Within DFT (LDA), the (010) surface of PtNiSi2 (Pmn21) (10.8 Å film) (remark: doubtful: it includes the strain energy of another functional's geometry) is found to have a specific surface energy of 2.29 J m⁻².

A neutral Al vacancy in InAlO2 (P63/mmc) (32-atom cell) was studied in PBE+D3(BJ) (remark: doubtful: the moment doesn't fit the electron count, so bands are partly filled on this k-mesh), where its computed energy gap between occupied and unoccupied states equals 0.000 eV.

Within WC, orthorhombic ordered AlSb0.5As0.5 (Pmc21) is found to have a hole effective mass (harmonic mean over directions) of 0.214 m₀.

Measurements on SnSe (Pnma) find a smallest direct gap of 1.06 eV (orthorhombic layered, single crystal, 300 K, spectroscopic ellipsometry). alpha-SnSe was studied in HSE06@PBE, where its computed direct gap Eg,dir equals 1.115 eV.

tetragonal CsKY2Cd2N4 (I-42m) was studied in MACE-MPA-0 (machine-learned potential), where its ΔHf equals -0.32 eV per atom.

Within DFT-PBEsol, a (0 1 0)-oriented surface of orthorhombic NaBiS2 (Fdd2) (t_film = 5.8 Å) is found to have a specific surface energy of 0.29 J m⁻².

Within DFT-PBEsol, a Ge dopant on a P site in monoclinic InPS4 (C2) (biaxial ε∥ = +0.75% on (100), doping level 1/5) is found to have a cell parameter a of 8.001 Å, a cell parameter along the b axis of 9.020 Å, a lattice constant c of 5.627 Å, a mean distance between the dopant and its 4 nearest neighbours of 2.217 Å and a per-atom volume change ΔV/V0 of -0.045 %.

A B dopant on a C site in trigonal TaWC (P3m1) (substituted fraction x = 1/9) was studied in DFT (r2SCAN), where its cell parameter a equals 3.089 Å, its lattice constant c equals 4.772 Å, its mean distance between the dopant and its 6 nearest neighbours equals 2.181 Å and its per-atom volume change ΔV/V0 equals 0.447 %.

rhombohedral B2NP (R3m) was studied in SevenNet-0 (machine-learned potential), where its atomic volume equals 8.7 Å³/atom.

A neutral vacancy on the Ge sublattice (site 2 of 3) in a sheet of GeP (supercell of 36 atoms, under germanium-rich conditions) was studied in DFT-PBEsol (remark: doubtful: it includes the strain energy of another functional's geometry), where its E_form equals 4.04 eV.

Within DFT-PBE, Ta6AuSb (Pm-3) is found to have an ω_max(Γ) of the simulation cell of 200.2 cm⁻¹.

A sheet of H4SnN2F2 (C2/m) (1 layer) was studied in DFT (r2SCAN), where its CBM depth below vacuum equals 1.96 eV.

Within DFT (r2SCAN), a (11-20)-oriented surface of trigonal ordered Sc0.5Al0.5N (P3m1) (t_film = 10.0 Å) is found to have a CBM depth below vacuum of 1.77 eV.

A neutral vacancy on the Zr sublattice in a sheet of Zr2TiSe6 (36 atoms per supercell, pure elements as reference) was studied in SevenNet-0 (machine-learned potential), where its E_form equals 5.02 eV.

Within PET-OMAD-S (machine-learned potential), tetragonal In5Sb3 (I4/mmm) is found to have a polycrystalline shear modulus in the Voigt-Reuss-Hill approximation of 9.51 GPa, a polycrystalline Young's modulus (Hill) of 26.73 GPa, an elastic stiffness constant C11 of 52.40 GPa, an elastic stiffness constant C12 of 42.78 GPa, an elastic stiffness constant C13 of 39.19 GPa and an elastic stiffness constant C33 of 85.41 GPa.

Within DFT-PBE, a (1 0 0)-oriented surface of orthorhombic ordered Hf0.5Ti0.5O2 (Pmn21) (t_film = 3.9 Å) is found to have a CBM depth below vacuum of 3.29 eV.

A neutral Al vacancy (next to 6 Al, 3 Co, 1 Ni and 4 Ru) in Ru3CoNi2Al6 (P-3m1) (36-atom cell, from the pure elements) was studied in MACE-MPA-0 (machine-learned potential), where its E_form equals 3.37 eV.

A (0001)-oriented surface of hcp Co (P63/mmc) (t_film = 17.8 Å) was studied in PBE+D2, where its density of states N(E) averaged over approximately EF ± 0.2 eV equals 0.834 states/eV per atom, its spin polarisation near the Fermi level equals -64.34 % and its maximum local spin moment equals 1.765 μB.

Within PBE+D3, a (0 0 1)-oriented surface of cubic ordered InP0.5As0.5 (P213) (t_film = 11.1 Å) is found to have a CBM depth below vacuum of 4.36 eV.

In experiments on AlN (F-43m), the smallest direct gap is 5.93 eV (film, spectroscopic ellipsometry). A (1 1 0)-oriented surface of zinc-blende AlN (t_film = 9.3 Å) was studied in hybrid DFT (HSE06), where its computed direct gap Eg,dir equals 4.148 eV.

Within MACE-MPA-0 (machine-learned potential), a Nb dopant on a Ta site in hexagonal TaWS4 (P-6m2) (substituted fraction x = 1/4) (remark: doubtful: it includes the strain energy of another functional's geometry) is found to have an energy of substitution of -0.04 eV.

P substituting for Ge in Sn2Si5Ge (P3m1) (1 in 4) was studied in DFT-PBE, where its density of states N(E) averaged over approximately EF ± 0.4 eV equals 0.134 states/eV per atom.

An atomically thin sheet of monoclinic NbWS2Se2 (Cm) (4 monolayers) was studied in r2SCAN+D3(BJ) (remark: doubtful), where its work function φ equals 5.58 eV.

Within rev-vdW-DF2, Fe substituting for Mo (site 1 of 4) in Mo4SSeTe6 (Pm) (1 in 8) is found to have a M_tot per cell of 2.003 μB and a maximum local spin moment of 1.875 μB.